Simulation summary

## Ag3Ni (space group Pm-3m)
LDA results
remark: doubtful
density of states within about 0.2 eV of the Fermi energy: 0.480 states/eV per atom

## PtMnS2 (space group P-3m1)
SevenNet-l3i5 (machine-learned potential) results
remark: not the ground state
ΔEf: -0.2 eV atom⁻¹

## Ge3C5 (space group Cm)
rev-vdW-DF2 results
calculated direct band gap: 0.167 eV

## WTiO5 (space group Amm2)
PBEsol results
V/N: 13 Å³/atom

## Heusler Ni2MnGe
PBE results
density of states within about 0.2 eV of the Fermi energy: 0.668 states/eV per atom
mean magnitude of the group velocity on the Fermi surface: 4.065 10⁵ m/s
spin polarization ratio near the Fermi energy: -23.78 %
maximum atom-resolved spin moment: 3.440 μ_B

## SnCuAg2 (space group I-4m2)
AM05 results
V/N: 17 Å³/atom

## Ti5HfN6 (space group C2/m), uniaxial [100] strain of +1.6%
MACE-MPA-0 (machine-learned potential) results
V/N: 10 Å³/atom

## ZrSiC2 (space group R3m)
PBEsol results
a-axis length: 3.284 Å
lattice constant c: 16.87 Å
density: 4.532 g cm⁻³
⟨dNN⟩: 1.969 Å
minimum first-shell coordination distance d_min of C: 1.895 Å
maximum first-shell bond length around carbon: 2.110 Å

## PtPdCo (space group I4mm), at the lattice parameters of CoPdNi
PBE results
net spin moment: 0.8 μB per atom

## Sn2SSe (space group R-3m)
PBE results
ΔEf: -0.4 eV atom⁻¹

## Ru4Mn2NbTa (space group R-3m), ε_biax = -1% in the (0001) plane
PBE results
V/N: 15 Å³/atom

## RuRb3F6 (space group I4/mmm)
PBEsol results
density: 3.946 g cm⁻³
⟨dNN⟩: 2.199 Å
a-axis length: 6.470 Å
lattice constant c: 9.479 Å
average of the 4 shortest interatomic distances from the Ru site: 1.959 Å

## TiZrPb2O6 (space group Pmm2), ε_biax = +0.5% in the (001) plane
HSE06 results
calculated direct band gap: 3.616 eV

## LaScO3 (space group P3m1)
PBE results
remark: doubtful: it includes the strain energy of another functional's geometry
ΔEf: -3.4 eV atom⁻¹

## YSc2N3 (space group I4/mmm), -0.75% biaxial strain in the (110) plane
PBEsol results
strain along the (110) plane normal: 0.373 %

## Sr3Ti2SnO9 (space group P4/mmm), +3% biaxial strain in the (001) plane
PBE results
remark: doubtful
directional harmonic mean hole mass ⟨1/mh*⟩⁻¹: 1.264 m_e

## Pb2CsCl5 (space group I4/mcm), at 3 gigapascals
GLLB-SC results
electron effective mass m*: 0.55 m_e

## NbTa2Si6 (space group C222), ε_biax = -1% in the (001) plane
PBE results
maximum first-shell bond length around niobium: 2.809 Å
strain along the (001) plane normal: 0.354 %

## Sn (space group Pm-3m)
PBEsol results
remark: doubtful
density of states within about 0.2 eV of the Fermi energy: 0.568 states/eV per atom
mean magnitude of the group velocity on the Fermi surface: 13.45 10⁵ m/s

## Ni4GeSi3 (space group Pm), uniaxial [100] strain of +0.5%
PBE results
maximum first-shell bond length around germanium: 2.747 Å
mean lateral strain ε_lat: -0.157 %

## Ga2InAs2Sb (space group I-4m2), sheared by +3.6% between the [110] and [001] axes
PET-OMat-S (machine-learned potential) results
remark: without LO-TO splitting
highest phonon wavenumber at q = 0 (without LO–TO splitting): 227 1/cm

## Al2Fe3Mo3 (space group R-3m), at the lattice parameters of Mo3Fe3Ga2
PBEsol results
density of states within about 0.2 eV of the Fermi energy: 0.697 states/eV per atom
spin polarization ratio near the Fermi energy: 7.98 %
maximum atom-resolved spin moment: 1.947 μ_B

## Hf3TiO8 (space group P-43m)
B3LYP results
calculated energy band gap: 5.4 eV

## Zn2CdMgO4 (space group Amm2), uniaxial [100] strain of +1%
MACE-MPA-0 (machine-learned potential) results
strain energy: 0.419 meV atom⁻¹
uniaxial stress (tension positive): 0.956 GPa

## PtAl2 (space group I4/mmm)
PBE+SOC results
calculated energy band gap: 0.0 eV
expt.: PtAl2 (Fm-3m): band gap 0 eV (a metal, no gap)

## W3SeO12 (space group Pmm2)
PBEsol results
remark: doubtful
directional harmonic mean hole mass ⟨1/mh*⟩⁻¹: 1.658 m_e

## PbTiSr2O6 (space group I4/m)
SevenNet-l3i5+D3(BJ) (machine-learned potential) results
ΔEf: -2.5 eV atom⁻¹

## ZnCdSSe (space group Pmm2), at 0.5 gigapascals
GW (G0W0@PBE) results
calculated direct band gap: 1.842 eV
expt.: Cd0.5Zn0.5S0.5Se0.5 (wurtzite, P63mc): band gap 2.45 eV (film, 300 K, optical transmission)

## PbCsCl3 (space group Amm2)
PBEsol results
V/N: 34 Å³/atom
expt.: PbCsCl3 (Pm-3m): volume 35.22 Å³/atom (diffraction)

## KTiS2 (space group R-3m)
WC results
net spin moment: 0.2 μB per atom

## Ni5Pt4Fe2Mn (space group P4mm), uniaxial [001] strain of -1.5%
PET-OMat-S (machine-learned potential) results
V/N: 13 Å³/atom

## AlScY2O6 (space group P-6m2), at 6 gigapascals
PBEsol0 results
calculated direct band gap: 5.612 eV